Compound, Space group, Case, Theory, Result, experiment
thulium iron germanide TmFeGe3, "Pm-3m, no. 221", -, GGA-PBE, a-axis lattice constant 6.305 Å, -
ordered Sc0.75Al0.25N, "I4/mmm, no. 139", -, GGA-PBEsol, a-axis lattice constant 4.411 Å; lattice parameter c 8.704 Å; ρ 4.273 g/cm3; mean nearest-neighbor separation 2.147 Å, -
europium cobalt carbide Eu3Co11C4, "P6/mmm, no. 191", -, PBE+U, a-axis lattice constant 5.186 Å; lattice parameter c 9.296 Å, -
Cd8 S1 Se4 Te3, "P3m1, no. 156", -1% biaxial strain in the (0001) plane, GGA-PBE, a-axis lattice constant 4.428 Å; lattice parameter c 29.49 Å; ρ 5.405 g/cm3; mean nearest-neighbor separation 2.700 Å; min. Cd–1NN distance 2.565 Å; d_max from Cd to its first coordination shell 2.866 Å, -
Hg4Sb, R-3m, at 4.5 GPa, GGA-PBEsol, a-axis lattice constant 3.258 Å; ρ 13.71 g/cm3; mean nearest-neighbor separation 3.047 Å; d_max from Sb to its first coordination shell 3.258 Å; relative change in volume ΔV/V_0 -7.280 %, -
ordered Hg0.5Zn0.5S, "P3m1, no. 156", +3% uniaxial strain along [11-20], GGA-PBEsol, a-axis lattice constant 3.937 Å; lattice parameter c 6.538 Å; ρ 6.115 g/cm3; mean nearest-neighbor separation 2.379 Å; min. Zn–1NN distance 2.314 Å; d_max from Zn to its first coordination shell 2.406 Å, -
Eu5Zn5In intermetallic, "P-6m2, no. 187", -, PBE+U, a-axis lattice constant 5.773 Å; lattice parameter c 10.46 Å, -
manganese cobalt tungsten oxide MnCoW2O8, "P2, no. 3", -1.5% uniaxial strain along [001], GGA-PBEsol, a-axis lattice constant 4.652 Å; b lattice parameter 5.698 Å; lattice parameter c 4.869 Å; ρ 7.843 g/cm3; mean nearest-neighbor separation 1.890 Å; min. O–1NN distance 1.816 Å, -
Pb2SO5, C2/m, +1% biaxial strain in the (001) plane, r²SCAN, a-axis lattice constant 13.92 Å; b lattice parameter 5.757 Å; lattice parameter c 7.062 Å; ρ 6.887 g/cm3; mean nearest-neighbor separation 1.791 Å; min. S–1NN distance 1.479 Å, "Pb2SO5 (C2/m): a = 13.769, b = 5.698, c = 7.079 Å (X-ray diffraction, on the paper's own axes); unstrained Pb2SO5 (lanarkite, C2/m): density = 6.92 g/cm³ (single crystal, flotation)"
hafnium zirconium titanium silicide Hf2ZrTiSi4, "Pm, no. 6", +1.6% biaxial strain in the (010) plane, r²SCAN, a-axis lattice constant 5.281 Å; b lattice parameter 3.695 Å; lattice parameter c 6.940 Å; ρ 7.460 g/cm3; mean nearest-neighbor separation 2.563 Å; min. Si–1NN distance 2.431 Å, -
hafnium titanium vanadium oxide HfTi2VO8, "P2, no. 3", -2% uniaxial strain along [010], LDA, a-axis lattice constant 5.388 Å; b lattice parameter 5.241 Å; lattice parameter c 5.570 Å; ρ 5.464 g/cm3; mean nearest-neighbor separation 1.898 Å; min. V–1NN distance 1.871 Å, -
titanium tin sulfide TiSnS4, "C2/m, no. 12", -, PBE+D3(BJ), a-axis lattice constant 12.68 Å; b lattice parameter 3.523 Å; lattice parameter c 6.246 Å; ρ 3.989 g/cm3; mean nearest-neighbor separation 2.467 Å; β (conventional cell) 118.4 degrees, -